{"formula": "hexagonal CaCN2 (calcium carbodiimide)", "sg": "P6_3/mmc, No. 194", "xc": "DD-RSH-CAM", "computed lowest direct bandgap [eV]": 6.101}
{"formula": "rhombohedral Sc2SbAsO6", "sg": "R3m, No. 160", "xc": "GGA-PBEsol", "computed lowest direct bandgap [eV]": 3.939}
{"formula": "AlB2N3", "sg": "Imm2", "case": "at 20 GPa", "xc": "r²SCAN", "computed lowest direct bandgap [eV]": 3.901}
{"formula": "trigonal Cd2HgZn3Te6", "sg": "P3m1, No. 156", "xc": "GGA-PBEsol", "computed lowest direct bandgap [eV]": 0.392}
{"formula": "rhombohedral Y2TeH4", "sg": "R-3m, No. 166", "case": "in the La2TeH4 lattice", "xc": "GGA-PBEsol", "computed lowest direct bandgap [eV]": 1.280}
{"formula": "Ag2ScF5", "sg": "Immm", "xc": "HSE", "computed lowest direct bandgap [eV]": 3.580}
{"formula": "hexagonal Ca3N2 (tricalcium dinitride)", "sg": "P6_3/mmc, No. 194", "xc": "WC", "computed lowest direct bandgap [eV]": 1.375, "observed": "Ca3N2 (α, anti-bixbyite, Ia-3): band gap 1.55 eV"}
{"formula": "monoclinic LaThN2I", "sg": "P2_1/m, No. 11", "case": "under 1 GPa", "xc": "mTASK", "computed lowest direct bandgap [eV]": 3.881}
{"formula": "hexagonal RbYS2", "sg": "P6_3/mmc, No. 194", "xc": "HSE", "computed lowest direct bandgap [eV]": 4.053}
{"formula": "Ag2ZnSiO4", "sg": "Pc", "case": "+1% uniaxial strain along [001], other dimensions held", "xc": "HSE12", "computed lowest direct bandgap [eV]": 2.813, "elastic strain energy [meV/atom]": 0.611, "uniaxial stress σ (positive in tension) [GPa]": 1.486}
{"formula": "B2CSe", "sg": "I-42d", "xc": "HSE", "computed lowest direct bandgap [eV]": 1.588}
{"formula": "orthorhombic NaBiTi2O6 (NBT)", "sg": "Pmm2, No. 25", "xc": "TASK", "computed lowest direct bandgap [eV]": 4.219, "observed": "Bi0.5Na0.5TiO3 (rhombohedral perovskite, R3c): band gap 3.3 eV"}